First-principles data

Task: estimate the PBE result for Pd (space group Fm-3m).
Answer: atomic volume 15.3 Å³ per atom
Measurements on Pd (Fm-3m) find a volume of 14.71 Å³/atom (diffraction).